crystal & symmetry & system & method & remark & result & measured \\
\hline
monoclinic PbSe$_{3}$Te$_{2}$Zn$_{4}$ & Cm, no. 8 & - & PBEsol & - & theoretical minimum direct energy gap 1.519 eV & - \\
B2 MnNi & Pm$\bar{3}$m, no. 221 & - & rSCAN & - & total magnetic moment per atom 2.37 Bohr magnetons per atom & - \\
hexagonal IrScTi & P$\bar{6}$2m, no. 189 & - & HSE06 & - & heat of formation -0.86 eV/atom & - \\
orthorhombic O$_{4}$TiZn$_{2}$ & Imma, no. 74 & - & PBEsol & without LO-TO splitting & ω$_{max}$(Γ) 672 cm⁻¹ & O4TiZn2 (alloy, Fd-3m): highest zone-centre phonon = 721 cm⁻¹ (295 K, polarized Raman) \\
cubic LiNZn & F$\bar{4}$3m, no. 216 & under uniaxial strain of -0.5% in the [111] direction & HSE06@PBE & - & theoretical minimum direct energy gap 1.931 eV & unstrained LiNZn (F-43m): band gap = 1.98 eV (photoacoustic spectroscopy) \\
cubic ordered V$_{3}$Ge$_{0.5}$Si$_{0.5}$ & Pm$\bar{3}$, no. 200 & - & HSE12s & - & theoretical VBM–CBM gap 0.00 eV & - \\
orthorhombic B$_{2}$NP & Pmc2$_{1}$, no. 26 & - & GAM & - & volume per atom 8.7 Å3/atom & - \\
Na2AcYS4 & P2/m & - & MS-PBEl & - & volume per atom 25.7 Å3/atom & - \\